DFT results

According to PET-OMat-S (machine-learned potential), SnSe (space group I4/m) (at 3 GPa) has a volume of 29.7 Å^3/atom. Experiment gives SnSe (Fm-3m) at ambient pressure a volume of 27.27 Å³/atom (diffraction).
At the PBEsol level, CuZrP2 (space group P4/nmm) shows a volume of 14.6 Å^3/atom.
According to r2SCAN, kyanite (Al2SiO5) (space group P-1) (-1.6% uniaxial strain along [100]) has a longest O bond length in the first coordination shell of 1.980 Å and an average transverse strain of 0.297 %.
According to HSE06, D022 tantalum trialuminide has a density of states N(E) averaged over approximately E_F ± 0.2 eV of 0.085 states/eV per atom.
At the HSE06+D3 level, BrI (space group #63) ((001) plane strained biaxially by -3%, remaining dimensions unchanged) shows a calculated bandgap energy of 2.18 eV.
At the PET-OMat-S+D3(BJ) (machine-learned potential) level, ZrSnS2Se2 (space group P-3m1) shows a bulk modulus B of 39 GPa.
At the HSE06+BSE level, tetragonal STO (space group #140) (biaxial ε_∥ = -0.75%, (110) plane) shows an E_b (lowest direct exciton) of 0.370 eV and a n at 589 nm including e–h interaction of 2.484. Measurements on unstrained SrTiO3 (cubic, Pm-3m) find a refractive index of 2.409 (at 589 nm, synthetic).
According to vdW-DF3-opt1, CuSrSb (space group #194) has a density of states N(E) averaged over approximately E_F ± 0.2 eV of 0.159 states/eV per atom.
At the r2SCAN level, Zn2CoSc3 (space group #123) shows a net magnetic moment μ of 0.07 μ_B/atom.
At the r2SCAN level, BaSCl (space group #12) shows an electron effective mass m* of 0.90 m_e.
At the r2SCAN level, MAX-phase GaV2C (biaxial ε_∥ = +1%, (0001) plane) shows a volume of 11.9 Å^3/atom.
At the optPBE-vdW level, Cu2USr2S5 (space group #12) (shear strain of +1.5% between the [001] and [010] directions) shows a calculated bandgap energy of 0.00 eV.
At the SevenNet-l3i5 (machine-learned potential) level, Al4SnRhSc (space group #123) ((100) plane strained biaxially by +1%, remaining dimensions unchanged) shows a ΔE vs. the undeformed cell of 2.398 meV atom⁻¹ and an average in-plane stress (σ_xx + σ_yy)/2 (tensile > 0) of 2.043 GPa.
At the PET-MAD-S 1.6 (machine-learned potential) level, PdPtB (space group Cm) shows a v_t (polycrystal) of 1.601 km s⁻¹ and a θ_D^el of 230.0 K.
At the AM05 level, Ba5AuZn4 (space group P4/mmm) (+1.5% uniaxial strain along [100]) shows a density of states N(E) averaged over approximately E_F ± 0.2 eV of 0.808 states/eV per atom.
At the MACE-MPA-0 (machine-learned potential) level, GaIn2Mg (space group #119) shows a formation energy of -0.04 eV atom⁻¹.
At the OFR2 level, Ca2CuAgNiO2S2 (space group I-4m2) shows a net magnetic moment μ of 0.04 μ_B/atom.
At the r2SCAN+SOC level, AlAg2BaTe4 (space group #121) (using the BaAg2AlSe4 cell parameters) shows a calculated bandgap energy of 0.00 eV.
According to HSE06, BiLaO3 (space group #164) has a calculated minimum direct band gap of 3.623 eV.
At the r2SCAN+rVV10 level, Al5NiCoTa (space group #25) shows a density of states N(E) averaged over approximately E_F ± 0.2 eV of 0.438 states/eV per atom.
At the PBEsol level, MnCo4In5 (space group P4/mmm) shows a volume of 15.0 Å^3/atom.
At the PBEsol level, Sn3InNi3 (space group #8) shows a volumetric mass density of 8.784 g cm⁻³, a mean NN distance of 2.562 Å, a length of lattice vector a of 12.18 Å, a b-axis lattice constant of 4.055 Å, a unit cell dimension c of 5.138 Å and a conventional-cell β of 105.5 °.
At the HSE06 level, BiAuCs2 (space group #63) (biaxial ε_∥ = -3%, (100) plane) shows a longest Bi bond length in the first coordination shell of 2.734 Å and a strain along the (100) plane normal of 1.731 %.
At the MS1 level, MgGa2S4 (space group R3m) shows a calculated minimum direct band gap of 1.132 eV.